First-principles data

HgZnSeTe (R3m), (0001) in-plane biaxial strain of +1.2%; Stillinger-Weber (force field); lowest zone-centre optic mode frequency (negative when imaginary): 56.40 cm^-1
Al5N4As (I-4); GGA-PBEsol; crystal density: 3.602 g/cm^3; average nearest-neighbor distance: 1.957 Å; unit-cell edge length a: 7.234 Å; lattice constant c: 4.684 Å; ⟨d⟩ from the N site to its 4 NNs: 1.932 Å
Ta2O5 (Pmm2), +1.6% strain applied along the [010] axis; GGA-PBE; calculated band gap: 1.94 eV [experimental value: unstrained Ta2O5 (phase not stated): band gap = 4.0 eV]
AgAlCl4 (P-42c); GGA-PBE; hole effective mass m_h* harmonically averaged over directions: 1.753 mₑ; arithmetic mean of the Voigt and Reuss shear moduli: 1.92 GPa; E_VRH: 5.35 GPa; elastic stiffness coefficient c11: 10.44 GPa; elastic stiffness coefficient c12: 5.13 GPa
NaLaCu10 (P6/mmm); GGA-PBE; N(E) within ~0.4 eV of E_F: 0.416 states/eV per atom
quartz (SiO2) (P3_221); PET-MAD-S 1.6 (machine-learned potential); total energy with respect to the C2/c structure: -14.88 meV atom⁻¹
InGa4AlAs6 (P3m1); GFN1-xTB (tight binding); bulk modulus B_0: 60 GPa
Ta3Co8Al (C2/m); GGA-PBE; N(E) within ~0.4 eV of E_F: 0.700 states/eV per atom
Heusler Ni2MnSn (Fm-3m); LDA; N(E) within ~0.2 eV of E_F: 0.673 states/eV per atom; mean magnitude of the group velocity on the Fermi surface: 4.159 10⁵ m/s; near-E_F spin polarization: -28.96 %; arithmetic mean of the Voigt and Reuss shear moduli: 37.63 GPa; E_VRH: 105.7 GPa; elastic stiffness coefficient c11: 202.4 GPa
HfZrC2 (R-3m), (0001) in-plane biaxial strain of -1%; GGA-PBEsol; unit-cell edge length a: 3.247 Å; lattice constant c: 32.32 Å; crystal density: 9.917 g/cm^3; average nearest-neighbor distance: 2.304 Å; shortest bond length from Zr to its first coordination sphere: 2.317 Å; distance from zirconium to the furthest atom in its first coordination sphere: 2.320 Å
vacancy-ordered double perovskite Cs2PtCl6 (Fm-3m), +1.5% biaxial strain in the (001) plane, other dimensions held; WC (remark: doubtful); hole effective mass m_h* harmonically averaged over directions: 3.394 mₑ
PbSiSb2 (P3m1); GGA-PBEsol; N(E) within ~0.2 eV of E_F: 0.240 states/eV per atom
SrLaAlO4 (I4mm); GW (G₀W₀@PBE); calculated band gap: 5.08 eV
YInAlN3 (P3m1), (0001)-plane biaxial strain: -3%, cell clamped out of plane; B3LYP; calculated minimum direct band gap: 3.289 eV
wurtzite ZnO (P63mc); GGA-PBEsol; calculated band gap: 0.68 eV [experimental value: band gap = 3.35 eV (wurtzite, 300 K, direct)]
Ti2CSi (Pmmn), under 3 GPa; AM05; average volume per atom: 12.7 Å3/atom
dhcp La; LDA; average volume per atom: 32.8 Å3/atom [experimental value: volume = 37.42 Å³/atom (diffraction)]
MgCdSSe (R3m), +1.2% strain applied along the [0001] axis; GGA-PBEsol; unit-cell edge length a: 4.149 Å; lattice constant c: 20.52 Å; crystal density: 4.036 g/cm^3; average nearest-neighbor distance: 2.500 Å; shortest bond length from S to its first coordination sphere: 2.450 Å; distance from sulfur to the furthest atom in its first coordination sphere: 2.544 Å
KLaCr2O6 (P4/mmm), at 4 GPa; HSE; total magnetic moment per atom: 0.40 Bohr magnetons per atom
HfZrMoN3 (P3m1); GGA-PBE; crystal density: 9.847 g/cm^3; average nearest-neighbor distance: 2.200 Å; unit-cell edge length a: 3.236 Å; lattice constant c: 15.16 Å; ⟨d⟩ from the Mo site to its 6 NNs: 2.215 Å
FeCo2CSn (P4/mmm), -0.75% biaxial strain in the (001) plane; GGA-PBE; ε_zz (z normal to the (001) plane): 0.563 %
Sc2InAl2N5 (C2/m); GGA-PBEsol; CBM effective mass: 0.56 mₑ
InAl5As2Sb4 (P3m1); r²SCAN; calculated band gap: 0.70 eV
CoCl2, sheet; revPBE; total magnetic moment per atom: 1.00 Bohr magnetons per atom